Calculated properties

1. Ti2TlF7 [Cmmm]: r2SCAN volumetric mass density 5.26 g/cm^3, energy above the convex hull of competing phases 17 meV atom⁻¹, E_coh 5.06 eV/atom
2. Bi9Rh4Y13Te4 [R3]: r2SCAN volumetric mass density 7.58 g/cm^3, energy above the convex hull of competing phases 28 meV atom⁻¹, E_coh 4.65 eV/atom, Fermi-level density of states 0.13 per eV per atom
3. Pt2SeBr2 [I-4m2]: r2SCAN+rVV10 magnetic moment per atom 0.0 μB/atom
4. LiF·2H2O [P4_2/m]: r2SCAN+rVV10 volumetric mass density 1.45 g/cm^3, energy above the convex hull of competing phases 35 meV atom⁻¹, E_coh 3.76 eV/atom
5. TiMnSr2O6 [Fm-3m]: r2SCAN+U magnetic moment per atom 0.0 μB/atom
6. Cu2BaSiSe4 [I222]: r2SCAN+rVV10 ΔHf -0.9 eV/atom
7. BaMgZnAs2 [I-4m2]: HSE06 calculated minimum direct energy gap 1.26 eV
8. ZnLi2Ge [F-43m]: PBE magnetic moment per atom 0.0 μB/atom
9. Tl3Fe3V2O11 [P1]: r2SCAN volumetric mass density 5.87 g/cm^3, E_coh 4.99 eV/atom
10. MnUF6 [R-3]: r2SCAN+rVV10 volumetric mass density 5.54 g/cm^3, E_coh 5.40 eV/atom
11. CaLiH3 [Pm-3m]: r2SCAN electronic contribution to the dielectric constant from r2SCAN 4.66
12. Cd2GeSe4 [I-42m]: r2SCAN+rVV10 ΔHf -0.5 eV/atom
13. MnBaCs4Te4 [I-4]: PBE magnetic moment per atom 0.0 μB/atom
14. KHF2 [Cmc21]: a switching path (energies and Berry phases in r2SCAN) intrinsic coercive field 54.2 MV/cm
15. NaNi2ScO6 [P21/m]: PBE atomic volume 9 Å³ per atom
16. OsMnCa2O6 [P2_1/c]: PBE volumetric mass density 6.18 g/cm^3, E_coh 5.53 eV/atom, Fermi-level density of states 0.17 per eV per atom
17. PbPdNp [P6_3/mmc]: PBE magnetic moment per atom 1.4 μB/atom
18. Al3NiTi2 [P6_3/mmc]: PBE volumetric mass density 4.34 g/cm^3, energy above the convex hull of competing phases 23 meV atom⁻¹, E_coh 4.75 eV/atom, Fermi-level density of states 0.89 per eV per atom
19. VCrB [Cmcm]: PBE atomic volume 10 Å³ per atom
20. Cl2·H2O [P2/c]: r2SCAN+D4 volumetric mass density 1.91 g/cm^3, energy above the convex hull of competing phases 46 meV atom⁻¹
21. BeCO3 [P3121], gap: HSE06, wavelength: 589, thickness: 500: r2SCAN with independent particles and HSE06's gap high-frequency dielectric constant ε∞ in the independent-particle approximation 2.68
22. FeCaLiF6 [P312]: PBEsol+U+V d character of the VBM (PBEsol+U+V) 26 %, average linear-response Hubbard U 4.66 eV, mean extended Hubbard parameter V for metal–ligand pairs (linear response) 1.56 eV
23. CaCN2 [R-3m]: HSE06 magnetic moment per atom 0.0 μB/atom
24. V2O3 [Ibca]: r2SCANh atomic volume 10 Å³ per atom [experimental value: V2O3 (R-3c): volume = 9.86 Å³/atom (diffraction)]